| crystal | space group | system | experiment | functional | remark | result |
|---|---|---|---|---|---|---|
| zircon-type yttrium chromate(V) | - | (110) face, 5.0 Å slab | - | r²SCAN | - | surface energy 0.82 J m⁻² |
| (001)-oriented Rb2SnSrTe4 surface | I-42m, no. 121 | 11.9 Å slab | - | GGA-PBEsol | - | ionization energy 5.07 eV |
| AlCa2Sr | P4mm, no. 99 | - | - | r2SCAN+rVV10 | - | formation enthalpy -0.09 eV atom⁻¹ |
| Au3Pd4 | C2/m, no. 12 | - | - | GGA-PBEsol | - | density of states within about 0.4 eV of the Fermi energy 1.123 states/eV per atom |
| InGa4Al3N8 | Cm | Mg substituting for Al (site 3 of 3), 1 in 9 | - | SevenNet-0 (machine-learned potential) | - | substitution energy 1.98 eV |
| Pb2SSe3Sn2 | P4mm, no. 99 | Bi_Se defect (site 2 of 3), substitution level 1/12 | - | r²SCAN | - | cell length a 4.283 Å; lattice constant c 12.34 Å; mean dopant–neighbour distance over the 6 closest atoms 3.127 Å; relative variation of the volume per atom 1.094 % |
| V5Al4 | I4/mmm | Ta substituting for V (next to 6 Al and 6 V), 1 in 15 | - | r²SCAN | - | cell length a 8.703 Å; lattice constant c 3.402 Å; mean dopant–neighbour distance over the 12 closest atoms 2.761 Å; relative variation of the volume per atom 1.522 % |
| scandium oxychloride (ScOCl) | Pmmn, no. 59 | sheet, 3 monolayers | - | r2SCAN+D3(BJ) | - | cleaving energy 0.23 J m⁻² |
| (11-20)-oriented AuBaSn surface | P-6m2, no. 187 | 4.9 Å slab | - | HSE | - | computed band gap Eg 0.00 eV |
| AgCuHgSe4Si | I-4, no. 82 | Au_Hg defect, substitution level 1/4 | - | SevenNet-l3i5 (machine-learned potential) | - | substitution energy 0.63 eV |
| (11-20)-oriented CoPt3 surface | R-3m, no. 166 | 6.8 Å slab | - | GGA-PBEsol | - | magnetic moment per atom 0.74 μ_B/atom |
| (11-20)-oriented AsC2SnTa4 surface | P-6m2, no. 187 | 4.9 Å slab | - | HSE | doubtful: it includes the strain energy of another functional's geometry | surface energy 2.27 J m⁻² |
| S4Se4Ti3Zr | Cm, no. 8 | - | - | optB86b-vdW | doubtful: it includes the strain energy of another functional's geometry | formation enthalpy -1.35 eV atom⁻¹ |
| (110)-oriented FeNiSn2V2 surface | I-42d, no. 122 | 6.1 Å slab | - | GGA-PBEsol | doubtful | ⟨dNN⟩ 2.376 Å; z_max − z_min of the slab's atomic positions 4.599 Å; minimum nearest-neighbour distance 2.222 Å |
| (100)-oriented BCCuY surface | P4/nmm, no. 129 | 3.5 Å slab | - | r²SCAN | - | surface energy 1.91 J m⁻² |
| GaHPRb | P3m1, no. 156 | - | - | HSE | - | computed band gap Eg 2.50 eV |
| Ge2Pd2Tb | I4/mmm, no. 139 | - | - | GGA-PBEsol | - | V/N 17.9 Å³/atom |
| ordered CdS0.875Se0.125 | Pmm2, no. 25 | neutral V_Cd defect (site 1 of 6), 32-atom supercell, elemental reference states | - | PET-OMat-S (machine-learned potential) | - | defect formation enthalpy ΔHf 3.66 eV |
| LaRhSn3 | I4mm, no. 107 | neutral V_Sn defect (9-fold site), 25 atoms/cell | - | HSE | - | density of states within about 0.4 eV of the Fermi energy 0.304 states/eV per atom |
| Ta3Nb2C5 | Immm | (010) surface, 8.9 Å film | - | HSE | doubtful: it includes the strain energy of another functional's geometry | surface energy 1.66 J m⁻² |
| (11-20)-oriented C4MoTi3 surface | R-3m, no. 166 | 6.1 Å slab | - | HSE | - | density of states within about 0.2 eV of the Fermi energy 0.316 states/eV per atom |
| Au2La8Pt | - | (110) film, film thickness ~10 Å, plane indexed on the ordered lattice, Lu replacing the outermost La atoms | - | r²SCAN | - | density of states within about 0.2 eV of the Fermi energy 1.167 states/eV per atom |
| Al8CaMg3 | P3m1, no. 156 | Ge_Al defect (site 4 of 4), substitution level 1/24 | - | GGA-PBEsol | - | density of states within about 0.4 eV of the Fermi energy 0.429 states/eV per atom |
| tetradymite-type Bi2SeTe2 | R-3m, no. 166 | Zr_Bi defect, substitution level 1/14 | - | HSE06+D3(BJ) | - | computed E_LUMO − E_HOMO 0.000 eV |
| Ag3CoCu2 | C2/m, no. 12 | - | - | PBEsol+DMFT | - | highest long-lived on-site d-electron moment in the paramagnetic (PM) phase 1.474 μ_B; highest instantaneous on-site magnetic moment of the d electrons 1.775 μ_B; effective mass enhancement 5.229 |
| NbRhPtCu | I-4m2 | (100) surface, 3.9 Å film | - | GGA-PBEsol | - | work function φ 5.05 eV |
| (110)-oriented CuHf3 surface | P4/mmm, no. 123 | 11.0 Å slab | - | WC | - | density of states within about 0.2 eV of the Fermi energy 1.240 states/eV per atom |
| (001)-oriented KO3Tc surface | P21/m, no. 11 | 13.0 Å slab | - | HISS | - | computed direct band gap 3.535 eV |
| MoRu2Ti3 | P4/mmm, no. 123 | - | - | r2SCAN+SOC | - | V/N 14.8 Å³/atom |
| In3Ga2Te5 | I4/mmm | - | - | DFT-LDA | - | computed band gap Eg 0.00 eV |
| strontium zinc oxide (SrZnO2) | P3121, no. 152 | - | SrZnO2 (Pnma): band gap = 3.95 eV (nanostructure, optical absorption edge) | r²SCAN | - | computed band gap Eg 2.74 eV |
| T′-lanthanum cuprate | I4/mmm, no. 139 | Br_O defect (4-fold site), dopant: Br, 25% | - | optPBE-vdW | - | density of states within about 0.4 eV of the Fermi energy 0.015 states/eV per atom |